First-principles data

PW91 predicts that the Cd2ZnS2Se(010) surface [Imm2, No. 44] (6.2-Å-thick slab) (remark: doubtful: it includes the strain energy of another functional's geometry) has a surface energy γ of 0.46 J/m².
PET-OMAD-S (machine-learned potential) gives SbSn2 [P2, No. 3] a formation energy from the elements of 0.01 eV atom⁻¹.
GGA-PBEsol gives 1T-LiTiS2 [P-3m1, No. 164] a lattice parameter along the a axis of 3.388 Å and a unit-cell parameter c of 6.181 Å. Experiment gives it a = 3.455, c = 6.195 Å.
HSE predicts that a two-dimensional crystal of BN [P-6m2, No. 187] (4L) has a computed electronic band gap of 5.64 eV. In experiments on BN (P-6m2), the optical gap is 5.83 eV (film, 1 layer, UV-vis absorption).
PBE+D3(BJ) predicts that substitutional Al on the Ge site in SnGeO4 [Pc, No. 7] (sublattice concentration 1/4) (remark: doubtful: it includes the strain energy of another functional's geometry) has a ΔE_sub of -0.75 eV.
GGA-PBE predicts that the (110) face of tin silicide SnSi2 [Imma, No. 74] (d_slab = 3.9 Å, hydrogen termination) has an electron affinity (EA) of 2.77 eV.
GGA-PBEsol predicts that the (110) surface of Ta2V [I4/mmm] (6.7 Å film) has a surface energy γ of 2.61 J/m².
GGA-PBE predicts that the rutile RuO2(001) surface (4.7-Å-thick slab) has a vacuum work function of 4.50 eV. Experimentally, RuO2 (tetragonal, P42/mnm) has a work function of 5.2 eV.
r²SCAN gives neutral antisite Ga on the Al sublattice in indium gallium aluminum antimonide InGaAl2Sb4 [I-42m, No. 121] (32-atom supercell) a mean outward displacement of first-shell atoms from the defect site of -0.009 Å and a maximum host-atom displacement Δr_max of 0.010 Å.
GGA-PBE predicts that neutral antisite Ga on the As sublattice in Ga4SbAs3 [P-43m, No. 215] (32-atom supercell) has a mean outward displacement of first-shell atoms from the defect site of -0.013 Å and a maximum host-atom displacement Δr_max of 0.108 Å.
HSEsol predicts that HfTiZr2O8 [C222] has a computed largest Eg near the Fermi energy of 4.564 eV and a computed HOMO-LUMO energy gap ΔEHL of 4.564 eV.
GGA-PBEsol predicts that ScInO3 [R32] (remark: doubtful) has a directionally averaged hole effective mass (harmonic mean) of 1.380 m_e.
GGA-PBE predicts that the (001) surface of NiO [Fm-3m] (4.1 Å film) (remark: not the ground state) has a largest on-site spin moment of 1.363 μB.
GGA-PBE predicts that the SiSn(11-20) surface [P6_3/mmc, No. 194] (3.8-Å-thick slab) (remark: doubtful: it includes the strain energy of another functional's geometry) has a surface energy γ of 0.48 J/m².
PBE+D3(BJ) predicts that Nb substituting for W (site 1 of 4) in WSeTe [P3m1] (1 in 12) has a ΔE_sub of -1.19 eV.
GGA-PBE predicts that Hf substituting for Ti in Ti2CO [R-3m] (25% Hf) has a density of states within about 0.4 eV of the Fermi energy of 0.374 states/eV per atom.
GGA-PBE gives the (001) face of Ti-Ag compound Ti2Ag [I4/mmm, No. 139] (11.9-Å-thick slab) a density of states within about 0.2 eV of the Fermi energy of 1.702 states/eV per atom.
GGA-PBEsol gives the Hf2CN(110) surface [P4/mmm, No. 123] (6.8-Å-thick slab) a vacuum work function of 2.95 eV.
MACE-MPA-0+D3(BJ) (machine-learned potential) predicts that the strontium zirconium lead oxide Sr2ZrPbO6 [Fm-3m, No. 225] has a cell volume per atom of 14.9 Å^3/atom.
rev-vdW-DF2 gives a sheet of rhombohedral GeSe [R3m] (2 layers) (remark: doubtful) an electron affinity (EA) of 4.75 eV. Experimentally, GeSe (Pnma) has an electron affinity of 4.27 eV (ionisation energy less the band gap).
SevenNet-0 (machine-learned potential) predicts that a sheet of Ga4TeSe3 has a mixing energy relative to isostructural GaTe and GaSe sheets of 7.468 meV per atom.
PBE+D4 gives the NaCl-type NaBr(110) surface (6.4-Å-thick slab) a surface energy γ of 0.35 J/m². In experiments on NaBr (Fm-3m), the surface energy is 0.178 J/m² ((001) face, extrapolated to 0 K, cleavage or contact angle).
PET-OMat-S+D3(BJ) (machine-learned potential) gives the magnesium cadmium mercury telluride Mg2Cd2HgTe5 [C2, No. 5] a B0 of 38 GPa.
GGA-PBEsol predicts that CuPt-ordered In2PAs has a cell volume per atom of 26.6 Å^3/atom.
r²SCAN+D3(BJ) predicts that a two-dimensional crystal of BiSbI6 [R3, No. 146] (2L) has an electron affinity (EA) of 3.86 eV.
GGA-PBEsol predicts that the titanium tin oxide Ti2SnO6 [C222, No. 21] has an average high-frequency dielectric constant of 3.177.
GGA-PBEsol predicts that CdGa2O4 [R3m] has a cell volume per atom of 11.9 Å^3/atom.
PBE+D3(BJ) gives a sheet of Hf2ZrSe6 [C2/m] (1 layer) an electron affinity (EA) of 5.04 eV.
GGA-PBEsol predicts that the (001) surface of moganite (SiO2) [C2/c] (10.3 Å film) has a surface energy γ of 2.20 J/m². Experimentally, SiO2 (phase not stated) has a mean surface energy of 0.287 J/m² (surface free energy in vacuo).
optB88-vdW predicts that a sheet of NbMoS4 [Cm] (3 layers) has a vacuum work function of 6.30 eV.
GGA-PBEsol predicts that a neutral Ge vacancy defect (site 3 of 15) in tin germanide SnGe15 [P3m1, No. 156] (48-atom cell, Sn-rich growth conditions) has a ΔEf of 2.22 eV.
SevenNet-0 (machine-learned potential) gives SnSi2GeO8 [P-1, No. 2] a B0 of 225 GPa.